First-principles data

With PBE+D3(BJ), we obtain for a (1 1 0)-oriented surface of BaSrBiCl [P4/mmm] (6.6 Å film) (remark: doubtful: it includes the strain energy of another functional's geometry) a specific surface energy of 0.33 J m-2.
Calculations on a neutral B vacancy in GaBS2 [P-6m2] (32-atom cell, from the pure elements) with MACE-MPA-0 (machine-learned potential) (remark: doubtful: it includes the strain energy of another functional's geometry) yield a ΔE_f of 2.10 eV.
With DFT (PBEsol), we obtain for a neutral In-site vacancy (6-fold site) in orthorhombic barium indate (36-atom cell, from the pure elements) a ΔE_f of 7.61 eV.
With DFT (PBEsol), we obtain for Ti2V4TaNbSi8 [Amm2] a density of 5.882 g/cm3, an avg. NN distance r_NN of 2.564 Å, a unit-cell parameter a of 7.982 Å, a lattice constant b of 5.979 Å, a lattice constant c of 9.442 Å and an average bond length from Nb to its 12 closest atoms of 2.748 Å.
Calculations on ordered Ge0.5Si0.5O2 [P21] with r2SCAN+D3(BJ) (remark: doubtful: it includes the strain energy of another functional's geometry) yield a formation enthalpy of -2.41 eV atom⁻¹.
Calculations on a 2D sheet of WNbTe4 with r2SCAN meta-GGA yield a unit-cell parameter a of 3.625 Å, a lattice constant b of 6.273 Å and a distance between the outermost atomic planes of 3.776 Å.
With r2SCAN meta-GGA, we obtain for a neutral C-site vacancy in B3 titanium monocarbide (32-atom cell, Ti-rich) (remark: doubtful: it includes the strain energy of another functional's geometry) a ΔE_f of 0.41 eV.
With DFT (PBEsol), we obtain for the (10-10) surface of SbTe [P-3m1] (8.7 Å film) a specific surface energy of 0.48 J m-2.
Calculations on a 2D sheet of tungsten disulphide with HSE06@PBE yield a VBM depth below vacuum of 5.88 eV.
With MACE-MPA-0+D3(BJ) (machine-learned potential), we obtain for a (11-20)-oriented surface of rhombohedral perovskite lanthanum gallate (11.1 Å film) a specific surface energy of 1.36 J m-2.
With DFT (PBEsol), we obtain for HfNbO4 [I41/amd] (remark: doubtful: it includes the strain energy of another functional's geometry) a formation enthalpy of -2.95 eV atom⁻¹.
With DFT (PBE), we obtain for RbK5F6 [C2/m] (remark: doubtful) a harmonic average of the effective mass of holes over crystal directions of 3.347 mₑ.
With DFT (PBE), we obtain for Bi replacing Sb (site 2 of 2) in GeSb2Se2Te2 [R3m] (1 in 8) a calculated gap between the highest occupied and lowest unoccupied levels of 0.074 eV.
With CHGNet 0.3.0+D3(BJ) (machine-learned potential), we obtain for a (0001)-oriented surface of digallium triselenide [P6122] (9.6 Å film) a specific surface energy of 0.25 J m-2.
Calculations on a (1 1 0)-oriented surface of LiCaMg2 [P4/mmm] (7.7 Å film) with DFT (PBE) yield a WF of 3.08 eV.
Calculations on a sheet of BP [P63/mmc] (2 layers) with DFT-LDA yield a cleaving energy of 0.18 J m-2.
In experiments on bulk ZnO (P63mc), the band gap is 3.37 eV (powder, 10 K, photoluminescence). Calculations on a (10-10)-oriented surface of wurtzite zinc(II) oxide [P63mc] (8.4 Å film) with HSE06@PBE yield a calculated E_g of 2.69 eV.
With DFT (PBE), we obtain for the (010) surface of Sb4SeTe5 [C2/m] (8.5 Å film) an electron affinity χ of 4.06 eV.
Calculations on Sn replacing Al in w-aluminum nitride (1 in 24) with r2SCAN meta-GGA yield a total spin magnetic moment of the cell of 0.998 μ_B and a maximum spin magnetic moment on a single atom of 0.181 μ_B.
Calculations on a 2D sheet of PtSeTe [P3m1] (3 layers) with PBE+D3(BJ) (remark: doubtful) yield a WF of 5.18 eV.
With HSE06@PBE, we obtain for a 2D sheet of lanthanum triiodide [R-3] (1 layer) a calculated smallest direct gap of 5.163 eV.
Calculations on a neutral Sb vacancy (next to 1 Cd and 3 Sn) in CdSnSb2 [R3m] (28-atom cell, from the pure elements) with DFT (PBE) (remark: doubtful: it includes the strain energy of another functional's geometry) yield a ΔE_f of 0.79 eV.
With MACE-MPA-0 (machine-learned potential), we obtain for a neutral W vacancy (8-fold site) in Nb2W3 [Fmmm] (35-atom cell, Nb-rich) a ΔE_f of 3.65 eV.
With PW91, we obtain for ordered Ti3In0.5Ga0.5 [P-6m2] a density of states within about 0.4 eV of the Fermi energy of 1.099 states/eV per atom.
When Si3N4 (phase not stated) is measured, the mean surface energy is 1.8 J/m² (clean powder). Calculations on a (0001)-oriented surface of beta-silicon nitride [P63/m] (7.2 Å film) with DFT-LDA yield a specific surface energy of 3.14 J m-2.
With optB86b-vdW, we obtain for dicopper antimonide [P4/nmm] a density of states within about 0.4 eV of the Fermi energy of 0.300 states/eV per atom.
With MACE-MPA-0 (machine-learned potential), we obtain for InTaO4 [Cmc21] (remark: doubtful: it relaxed to a cell whose proportions differ from the given one's by over 8%) a formation enthalpy of -2.41 eV atom⁻¹.
With DFT (PBE), we obtain for the (11-20) surface of InBP2 [R3m] (7.3 Å film) a VBM depth below vacuum of 4.88 eV.
Calculations on a sheet of PbZnTe2 [P63mc] (1 layer) with DFT-LDA (remark: doubtful) yield a VBM depth below vacuum of 5.51 eV.
Calculations on a (1 1 0)-oriented surface of RuIr [P4/mmm] (3.8 Å film) with DFT-LDA (remark: doubtful: it includes the strain energy of another functional's geometry) yield a specific surface energy of 3.81 J m-2.
Calculations on a (11-20)-cut slab of ordered In0.5Ga0.5Sb (about 9 Å thick, with As for the outermost Sb) with DFT (PBEsol) yield an electron affinity χ of 3.90 eV.
With rev-vdW-DF2, we obtain for a 2D sheet of ZrSnS4 [C2/m] (2 layers) an electron affinity χ of 6.48 eV.